[HSE06@PBE] trigonal MgO2Zn (P3m1, #156), P3m1 site ordering, fraction of unlike pairs = 25%: calculated band-gap energy = 3.4 eV [measured: Mg0.5Zn0.5O (alloy): band gap = 4.5 eV (film)]
[PBE] NaAgTaNbO6 (R3): calculated band-gap energy = 2.7 eV
[HSE06] WSTe (P-3m1), P-3m1 order with 10% unlike pairs: calculated band-gap energy = 0.6 eV
[vdW-DF-cx] TaSbO5 (Pmma): calculated band-gap energy = 0.0 eV
[PBE0@PBE] tetragonal GeS2 (I-42d), -1% biaxial strain in the (110) plane: calculated band-gap energy = 4.1 eV [measured: unstrained GeS2 (phase not stated): band gap = 3.4 eV]
[PBE] tetragonal Al3Pt (P4/mmm, #123), with the lattice vectors of CuAl3: calculated band-gap energy = 0.0 eV
[PBEsol] hexagonal PbS2Ta (P63/mmc, #194), (0001) biaxial strain, ε = -1.6%: calculated band-gap energy = 0.0 eV [measured: unstrained PbS2Ta (P63/mmc): band gap = 0 eV (a metal, no gap)]
[PBE0@PBE] SnSi3O8 (Immm): calculated band-gap energy = 6.3 eV